Calculated properties

Crystal; Symmetry; Case; Functional; Remark; Computed Eg (direct) [eV]; lab value
SnSi5; P3m1, No. 156; (11-20)-oriented surface, H-terminated 4.0 Å slab; HSEsol; -; 2.739; -
InAl2As2Sb; Imm2; (100) surface, 6.3 Å film; HSE06@PBE; -; 1.165; -
ZnGa2S4; I-42m; -; r²SCAN; -; 2.530; -
wurtzite CdTe; -; (11-20)-oriented surface, slab thickness = 7.0 Å; HSE06@PBE; -; 2.411; CdTe (P63mc): band gap = 1.47 eV (film, UV-Vis absorption)
w-AlN; -; (10-10)-oriented surface, slab thickness = 10.8 Å; HSE06@PBE; -; 3.948; bulk AlN (wurtzite, P63mc): band gap = 6.2 eV (300 K, direct)
SrSnS3; Pnma; (010) surface, 5.8 Å film; GGA-PBEsol; -; 1.614; -
rhombohedral MoS2; -; nanosheet, 2 layers thick; GGA-PBEsol; -; 1.724; -
hexagonal La2O3; P-3m1; (0001) surface, 12.1 Å film; GGA-PBEsol; -; 4.026; La2O3 (C-form, Ia-3): optical gap = 5.6 eV (film, onset of strong absorption, UV absorption edge)
2H-SiC; -; (10-10)-oriented surface, H-terminated 10.7 Å slab; HSE06@PBE; -; 4.030; bulk SiC (3C, F-43m): smallest direct gap = 6.0 eV (298 K)
ordered Ga0.75Al0.25As; P3m1, No. 156; (11-20)-oriented surface, slab thickness = 10.0 Å; HSE06+D3(BJ); -; 2.173; Ga0.75Al0.25As (alloy, F-43m): band gap = 1.81 eV (film, 300 K, direct, reflectivity)
ZrSSe; P-3m1, No. 164; -; HSE; -; 1.922; -
rock-salt InN; Fm-3m; -; WC; doubtful: the gap is so narrow that the bands may be crossed or inverted; 0.894; InN (wurtzite, P63mc): band gap = 0.7 eV (298 K, approximate)
CaC2-II; C2/c; -; HSE06@PBE; -; 3.916; -
In2Al3As4Sb; R3m, No. 160; (11-20)-oriented surface, slab thickness = 8.4 Å; DFT-LDA; -; 1.279; -
HgTe; -; (110) film, about 12 Å thick, with S for the outermost Te; GGA-PBEsol; doubtful: the gap is so narrow that the bands may be crossed or inverted; 0.062; -
ordered GeS0.5Se0.5; P21/m, No. 11; nanosheet, layer count 1; MS2; -; 1.551; bulk GeS0.5Se0.5 (alloy, Pnma): smallest direct gap = 1.38 eV (polarised absorption and photoreflectance)
SnS2; Fd-3m, No. 227; (001)-oriented surface, slab thickness = 10.4 Å; HSE06@PBE; -; 1.778; bulk SnS2 (P-3m1): smallest direct gap = 2.88 eV (optical measurement)
ordered Mg0.5Zn0.5F2; P-421m, No. 113; (100)-oriented surface, slab thickness = 9.5 Å; GGA-PBEsol; -; 4.767; -
wolframite-type ScTaO4; P2/c, No. 13; (001)-oriented surface, slab thickness = 7.7 Å; DFT-LDA; -; 2.871; -
Ge4Si3C; P3m1, No. 156; (11-20)-oriented surface, slab thickness = 3.7 Å; GGA-PBEsol; -; 0.739; -
Hf2TiS6; C2/m, No. 12; nanosheet, 2 layers thick; PBE+D3(BJ); -; 0.531; -
PbCl2-type YbH2; -; (001)-oriented surface, slab thickness = 9.8 Å; HSE; 4f levels left out; 3.826; -
InP; -; (110) film, about 8 Å thick, with N for the outermost P; GGA-PBE; -; 0.338; -
6H-PbI2; P3m1, No. 156; nanosheet, layer count 1; GLLB-SC; -; 4.608; PbI2 (R-3m): band gap = 2.8 eV (film, 2 layers, scanning tunnelling spectroscopy)